IrBr2Cl [C2/m] by hybrid DFT (HSE06) => calculated band gap 2.94 eV
Cs4Mg3CdF12 [R-3m] by DFT (r2SCAN) => calculated band gap 6.38 eV
Na2Pb3PuS6 [C2/m] by hybrid DFT (HSE06) => calculated band gap 1.24 eV
orthorhombic AgTaO3 [Cmcm] by GW (G₀W₀@r2SCAN) => calculated band gap 3.51 eV
TlPbYF6 [P42nm] by DFT (r2SCAN) => calculated band gap 4.85 eV
C4H14I6N2Pb [P21/c] by hybrid DFT (HSE06) => calculated band gap 2.82 eV
CdTiSiO5 [C2/c] by hybrid DFT (HSE06) => calculated band gap 4.19 eV
Ba2CdTe3 [Pnma] by hybrid DFT (HSE06) => calculated band gap 2.16 eV
NiPt3 [Imm2] by DFT (r2SCAN) => calculated band gap 0.00 eV
Tl2CaCeS4 [P2/m] by hybrid DFT (HSE06) => calculated band gap 1.14 eV
MgNiTiO(PO4)2 [Pnma] by hybrid DFT (HSE06) => calculated band gap 4.54 eV
Rb3As2Br6Cl3 [P-3m1] by hybrid DFT (HSE06) => calculated band gap 2.61 eV
Fe3BO6 [Pnma] by hybrid DFT (HSE06) => calculated band gap 3.14 eV
MnPtSbO6 [C2/c] by hybrid DFT (HSE06) => calculated band gap 1.46 eV
La5AgZn4 [P4/mmm] by DFT (r2SCAN) => calculated band gap 0.00 eV
Cd(SO2)2(AsF6)2 [Fdd2] by DFT (r2SCAN) => calculated band gap 3.73 eV
KUCl6 [C2] by hybrid DFT (HSE06) => calculated band gap 3.82 eV
CeAc(BO3)2 [C2/c] by hybrid DFT (HSE06) => calculated band gap 4.26 eV
LiNdGe [P-62m] by hybrid DFT (HSE06) (remark: 4f levels left out) => calculated band gap 0.00 eV
(H3O)NO3·2H2O [P212121] by hybrid DFT (HSE06) => calculated band gap 5.73 eV
Zr2CrCo3 [R-3m] by DFT (r2SCAN) => calculated band gap 0.00 eV
NaCr5S8 [Cm] by DFT (r2SCAN) => calculated band gap 1.39 eV
AlGeO3 [P-31m] by hybrid DFT (HSE06) => calculated band gap 5.04 eV
Mg4Nb2O9 [P-3c1] by GW (G₀W₀@r2SCAN) => calculated band gap 6.09 eV
Na2BeSnF6 [P1] by hybrid DFT (HSE06) => calculated band gap 5.62 eV
Na4BeH6 [Cc] by hybrid DFT (HSE06) => calculated band gap 5.39 eV
La3NiFeS7 [P63] by DFT (r2SCAN) => calculated band gap 1.37 eV
BaAl(BO3)F2 [P-62c] by GW (G₀W₀@r2SCAN) => calculated band gap 9.93 eV; vs measured: optical gap 7.52 eV (UV absorption edge)
NaPa(AsO4)2 [I-4m2] by hybrid DFT (HSE06) => calculated band gap 4.66 eV
C6H8CaO7 [C2/m] by hybrid DFT (HSE06) => calculated band gap 2.31 eV
RbCr5Te8 [C2/m] by hybrid DFT (HSE06) => calculated band gap 0.00 eV
VNi4Rh2 [P1] by DFT (r2SCAN) => calculated band gap 0.00 eV